Calculated properties

formula; space group; system; method; remark; result; measured
ErNiO3; Pnma; (111) surface; r²SCAN; -; surface energy 1.55 J/m2; -
monoclinic zinc oxysulphate; P2_1/m, monoclinic; -; r²SCAN; -; atomic volume 12.3 Å³ per atom; volume 12.29 Å³/atom (diffraction)
monoclinic MgHgF4; C2/c, monoclinic; -; r²SCAN+rVV10; -; "theoretical density 6.63 g/cc; energy relative to competing phases 49 meV per atom; crystal binding energy relative to isolated atoms 3.74 eV atom⁻¹"; -
V3GeC2; P63/mmc; temperature: 1600; PET-OMat; -; spread in axial thermal expansivity (largest minus smallest) from 300 to 1600 K, by molecular dynamics with a foundation-model potential 6.4 10⁻⁶/K; -
tetragonal ferric niobate; I4_1md, tetragonal; -; r²SCAN+U; -; magnetic moment per atom 0.00 μB per atom; -
orthorhombic arsenic anhydride; -; -; r²SCAN; -; atomic volume 12.2 Å³ per atom; volume 12.07 Å³/atom (diffraction)
cubic Mn2Fe21B6; Fm-3m, cubic; -; r²SCAN; -; "theoretical density 7.35 g/cc; energy relative to competing phases 52 meV per atom; crystal binding energy relative to isolated atoms 5.00 eV atom⁻¹; density of states at the Fermi energy 0.69 per eV per atom"; -
trigonal ZnPdSeO6; P-31c, trigonal; -; r²SCAN+rVV10; -; magnetic moment per atom 0.00 μB per atom; -
tetragonal Sr5Cu2O8 (101) surface; I4/mmm, tetragonal; -; r²SCAN; may be polar; surface energy 1.17 J/m2; -
hexagonal ZrPdPb (11-20) surface; P6_3/mmc, hexagonal; -; r²SCAN; -; surface energy 1.17 J/m2; -
Ni2MnGa; I4/mmm; -; PBEsol+DMFT at 600 K with a fixed double counting, paramagnetic; -; "E_g (DMFT, paramagnetic) 0.0 eV; largest unscreened (instantaneous) local moment along one axis within DMFT 3.63 μB; long-time μ_loc (DMFT) 3.46 μB"; Ni2MnGa (phase not stated): band gap 0 eV (metallic, no gap)
orthorhombic KLi2FeO3; Cmcm, orthorhombic; -; r²SCAN+U; -; "theoretical density 3.09 g/cc; energy relative to competing phases 66 meV per atom"; -
monoclinic barium disulfide; C2/c, monoclinic; -; r²SCANh; -; ΔE_f -1.71 eV atom⁻¹; -
CsNdCdTe3; Cmcm; -; G0W0 from r²SCAN; 4f levels left out; theoretical minimum direct gap minus fundamental gap from G0W0, excluding exciton binding 0.04 eV; -
trigonal Ba2SrO3; P-3m1, trigonal; -; diffusion Monte Carlo on cohesion (with LDA's fixed nodes, against r²SCAN+rVV10); -; ΔE_coh (DMC − DFT) -0.29 eV atom⁻¹; -
hexagonal Sc6MnAs2; P-62m, hexagonal; -; r²SCAN; -; atomic volume 20.5 Å³ per atom; -